Ti3V2O11 [C2/c] | r2SCAN+U with the gap of HSE06, with independent particles | optical constant k of the film at 248 nm: 1.55 | real part of the film's complex refractive index at 248 nm: 3.03
yttrium rhodium iridium telluride (Y2RhIrTe2) [I-42d], (001) surface | r2SCAN+rVV10 | surface formation energy: 1.30 J m⁻²
CsDyS2 [R-3m] | HSE06 hybrid DFT (remark: 4f levels left out) | calculated smallest valence-to-conduction band separation at the same k-point: 3.62 eV
LiNiAsO4 [Imma] | r2SCAN+U | magnetic moment per atom: 0.00 μB per atom
Sr4Ge3N2 [P21/m] | r2SCAN+rVV10 | ωp,max/ωp,mid: 6.6
CuBe2BS4 [Pmn21], temperature: 300 | HSE06 hybrid DFT | largest eigenvalue of the κl tensor at 300 K (HSE06 + BTE): 19.44 W/m·K | isotropic average of κl at 300 K in the absence of isotopic disorder (HSE06 Boltzmann transport calculation): 17.62 W/m·K | proportion of heat-carrying phonon scattering due to 4-phonon interactions at 300 K (Peierls-Boltzmann equation, HSE06 hybrid functional): 5.4 % | HSE06 BTE mean free path Λ50 at 50% thermal conductivity accumulation at 300 K: 321.6 nm | κph(300 K) along a from HSE06 Boltzmann transport calculations: 16.39 W/m·K | bb component of the lattice thermal conductivity tensor at 300 K (BTE with HSE06 force constants): 16.28 W/m·K
calcium arsenide (Ca5As3) [P63/mcm] | r2SCAN meta-GGA | calculated band gap: 0.00 eV
rubidium tin antimonide (RbSn3Sb3) [Pnma], temperature: 900, bands: hse06, carriers: electrons, doping: 19 | strained cells' levels (r2SCAN, without spin-orbit coupling) | electron deformation potential: 1.9 eV
YZr2Pt2AuSb4 [I-42d] | r2SCAN meta-GGA | formation energy per atom: -0.85 eV/atom
cesium vanadium nitride (CsVN2) [C2/c] | r2SCAN meta-GGA | largest principal value of the r2SCAN BTE lattice thermal conductivity tensor at 300 K: 30.29 W/m·K
spinel CdAl2O4, wavelength: 213, thickness: 1000, diameter: 30, bias: 2, gap: HSE06, bands: semilocal | HSE06, with r2SCAN's spin-orbit correction | calculated bandgap of the photodiode absorber: 4.49 eV
inverse spinel NiGa2O4 [Imma], temperature: 300 | r2SCAN+U+rVV10 (remark: without scattering by spins) | lattice thermal conductivity along the most conductive direction at 300 K (BTE, r2SCAN+U): 38.97 W/m·K | average lattice thermal conductivity of the isotopically pure crystal at 300 K (BTE, r2SCAN+U): 39.15 W/m·K | lattice thermal conductivity along the a axis at 300 K from the Boltzmann transport equation with r2SCAN+U: 38.46 W/m·K | r2SCAN+U phonon thermal conductivity in the b direction at 300 K from the Boltzmann transport equation: 37.99 W/m·K | κL along c at 300 K (r2SCAN+U, phonon BTE): 38.97 W/m·K [lab value: NiGa2O4 (alloy, Fd-3m): thermal conductivity 9 W/(m K) (film, 50 nm, 295 K, time-domain thermoreflectance)]
Nb5GeSb2 [I4/mcm], (110) surface | r2SCAN+rVV10 | surface formation energy: 1.88 J m⁻²
calcium lanthanum silicide (CaLa3Si8) [P6/mmm] | GGA-PBEsol | bulk modulus K: 78 GPa
ordered Ga1.5Al1.5O4 [R3m] | r2SCAN meta-GGA | calculated smallest valence-to-conduction band separation at the same k-point: 2.66 eV
silver niobium oxide (AgNbO3) [R3c] | r2SCAN meta-GGA | formation energy per atom: -2.08 eV/atom